Calculated properties

| crystal | symmetry | method | remark | atomic volume [Å3/atom] | lab value |
|---|---|---|---|---|---|
| NaLuSO | Fdd2 | r2SCAN meta-GGA | doubtful: the cell's symmetry or starting geometry may have kept it from a lower structure | 17.0 | - |
| Ti2PdN | P6_3/mmc | PET-MAD-S 1.6 (machine-learned potential) | - | 12.6 | - |
| MgNi2As | Cmcm | PET-OMat-S (machine-learned potential) | - | 14.1 | - |
| BaMnPtO6 | P312 | r2SCAN meta-GGA | - | 14.4 | - |
| FeSN | Pmn2_1 | HSE06 hybrid DFT | - | 10.4 | - |
| GaAl3P2Sb2 | Cm | r2SCAN meta-GGA | - | 24.5 | - |
| Rh4Ni | I4/mmm | PET-OMat-S (machine-learned potential) | - | 13.4 | - |
| Hg2Zn3Se3Te2 | Cm | Stillinger-Weber (force field) | - | 27.0 | - |
| Mg3Au2In | P4/mmm | GGA-PBEsol | - | 19.1 | - |
| Cd3S2Te | P6_3mc | Stillinger-Weber (force field) | - | 27.6 | - |
| CuBi3O6 | P2/m | MACE-MPA-0+D3(BJ) (machine-learned potential) | - | 14.7 | - |
| TiTaNi2Al2Si2 | Pmm2 | optB86b-vdW | - | 13.8 | - |
| Ti4Co5Ag | P4/mmm | PET-OMat-S (machine-learned potential) | - | 13.4 | - |
| La6C2BiSb | Fm-3m | MACE-MPA-0 (machine-learned potential) | - | 27.3 | - |
| NaCaInF6 | P3 | GGA-PBEsol | - | 11.6 | - |
| alpha-PbO2-type tin dioxide | Pbcn | HSE06 hybrid DFT | - | 11.8 | SnO2 (P42/mnm): volume = 11.92 Å³/atom (diffraction) |
| calcium titanate | R-3 | GGA-PBEsol | - | 11.9 | CaTiO3 (Pnma): volume = 11.17 Å³/atom (diffraction) |
| TiNb | I4/mmm | PET-OMAD-S (machine-learned potential) | - | 16.9 | - |
| Sc2Cu2Zn3 | C2/m | r²SCAN+D3(BJ) | - | 15.4 | - |
| Pb5SnSe6 | Amm2 | r²SCAN+rVV10 | - | 28.2 | - |
| In2Te | P-3m1 | r2SCAN meta-GGA | - | 31.2 | - |
| AlGa3S4I4 | Cm | HSE06+D3(BJ) | - | 28.0 | - |
| BaCaSb | P4/nmm | r2SCAN meta-GGA | - | 37.3 | - |
| MgZnGeO4 | Imma | GGA-PBEsol | - | 10.2 | - |